## Co2 Ir1 Ni1 in Pmm2
PET-OMat-S (machine-learned potential) results
lowest optical phonon frequency at Γ (imaginary shown as negative): 118.7 cm⁻¹

## wurtzite aluminum arsenide in P63mc, cell parameters taken from GaAs
MACE-MPA-0 (machine-learned potential) results
G_VRH: 34.55 GPa
Young's modulus E in the Hill approximation: 90.93 GPa
C11: 129.7 GPa
C12: 62.72 GPa
C13: 50.01 GPa
C33: 156.2 GPa
expt.: unstrained AlAs (F-43m): shear modulus 44 GPa, Young's modulus 116 GPa

## TaNb3As2P2 in Cm
PBEsol results
mean atomic volume: 16 Å³/atom

## Br2 Cl3 F3 in Cm, uniaxially strained by -2.4% along [010]
PBE+D3(BJ) results
first-shell Br bond distance (max.): 2.207 Å
mean ε_trans: 0.129 %

## β-manganese dioxide in P42/mnm, +2.4% biaxial strain in (001), no Poisson relaxation
HSE06 results
remark: doubtful: differences from other cells or methods may come from unequal k-meshes, smearings or other settings
highest spin moment of any atom: 2.559 μB
expt.: unstrained MnO2 (rutile, P42/mnm): ordered moment 2.34 μB (for Mn, neutron scattering)

## indium monotelluride in P63/mmc
r2SCAN+D3(BJ) results
mean atomic volume: 36 Å³/atom
expt.: InTe (Fm-3m): volume 29.22 Å³/atom (diffraction)

## PbSe in P63/mmc
r2SCAN results
formation energy from the elements: -0.6 eV per atom
expt.: PbSe (Fm-3m): formation enthalpy -102.9 kJ/mol (298 K)

## PZT 50/50 in R3m
GW (G0W0@PBE) results
calculated electronic band gap: 3.9 eV

## S3 Ta1 Te1 W1 in P3m1
LDA results
D(E) averaged from about 0.2 eV below to about 0.2 eV above EF: 0.428 states/eV per atom

## indium arsenate in P3121, under biaxial strain of +2.4% in the (0001) plane
LDA results
CBM effective mass: 0.40 m_e

## Hg1 Mn1 Te2 in R3m, cell parameters taken from CdMnTe2
PBE results
average nearest-neighbour interatomic distance: 2.768 Å
Hg-site bond length averaged over the 4 nearest neighbours: 2.865 Å

## Al1 Bi1 Ga2 P4 in Pm
PBE results
mean atomic volume: 23 Å³/atom

## carbon dioxide in I-4m2
PBE results
mean atomic volume: 8 Å³/atom
expt.: CO2 (Pa-3): volume 14.82 Å³/atom (150 K, diffraction)

## Ba1 O8 Sc2 Si2 in P-3c1
rigid-ion Morse (force field) results
remark: doubtful: it relaxed to a cell whose proportions differ from the given one's by over 8%
bulk elastic modulus: 61 GPa

## Ba4 O7 V2 in P21/c
r2SCAN results
highest spin moment of any atom: 1.730 μB

## Ba4 Cr1 Mo2 O12 in R-3m
r2SCAN results
highest spin moment of any atom: 2.150 μB

## manganese antimonide in Cmcm
PBE results
magnetic moment per atom: 0.0 μB/atom
expt.: MnSb (P63/mmc): saturation moment per atom 1.75 μB (0 K)

## S2 Se8 Sn4 W1 in P3m1
rev-vdW-DF2 results
D(E) averaged from about 0.4 eV below to about 0.4 eV above EF: 0.253 states/eV per atom

## zinc telluride
GW (G0W0@PBE) results
calculated minimum direct band gap: 2.236 eV
expt.: band gap 2.25 eV (sphalerite, at Γ)

## TaVS5 in Pmm2, at 9 GPa
LDA results
calculated electronic band gap: 0.0 eV

## Al2 As3 Ga1 in Cmcm, at 6 gigapascals
AM05 results
D(E) averaged from about 0.4 eV below to about 0.4 eV above EF: 0.388 states/eV per atom

## Ag2 F6 Li1 in P321
PBE+D3(BJ) results
remark: doubtful: it includes the strain energy of another functional's geometry
formation energy from the elements: -1.4 eV per atom

## MnB2 in P6/mmm, +4.5% shear strain between [11-20] and [0001]
SCAN results
remark: not the ground state
D(E) averaged from about 0.2 eV below to about 0.2 eV above EF: 0.380 states/eV per atom
mean magnitude of the group velocity on the Fermi surface: 4.244 10⁵ m/s
spin polarisation near the Fermi level: 4.75 %
highest spin moment of any atom: 2.182 μB
expt.: unstrained MnB2 (P6/mmm): ordered moment 2.6 μB (powder, for Mn, neutron diffraction)

## Pt3 S1 Se4 Te1, atomically thin sheet, uniaxially strained by +0.8% along a shortest lattice vector
PBEsol results
resulting in-plane strain in the transverse direction: -0.217 %

## ordered VSe1.5Te0.5 in P3m1, cell parameters taken from Ta2Se3Te
PBE+D3(BJ) results
average nearest-neighbour interatomic distance: 2.546 Å
V-site bond length averaged over the 6 nearest neighbours: 2.565 Å

## rhombohedral lanthanum aluminate in R-3c, cell parameters taken from YAlO3
RPBE results
calculated minimum direct band gap: 3.796 eV
expt.: unstrained LaAlO3 (R-3c): band gap 5.6 eV (single crystal, optical measurement)

## Bi1 Hg1 S1 Se2, atomically thin sheet
PW91 results
CBM effective mass: 0.39 m_e

## Co12 Mo2 Nb1 Ta1 in P-6m2, under biaxial strain of +1% in the (0001) plane
PET-OMat-S (machine-learned potential) results
E(ε) − E(0): 3.552 meV atom⁻¹
average in-plane stress (σxx + σyy)/2 (tensile > 0): 4.749 GPa

## Nb3MoO6 in R3, -0.5% biaxial strain in the (0001) plane
PBEsol results
mean atomic volume: 11 Å³/atom

## LaFeAl2O6 in Fm-3m
r2SCAN results
remark: not the ground state
highest spin moment of any atom: 3.892 μB

## C5 Ta4 W1 in C2/m
PBEsol results
W-site bond length averaged over the 6 nearest neighbours: 2.203 Å

## PdIn in Pm-3m
PBEsol results
D(E) averaged from about 0.2 eV below to about 0.2 eV above EF: 0.348 states/eV per atom
mean magnitude of the group velocity on the Fermi surface: 10.01 10⁵ m/s
Tm: 1283 K
expt.: melting point 1558 K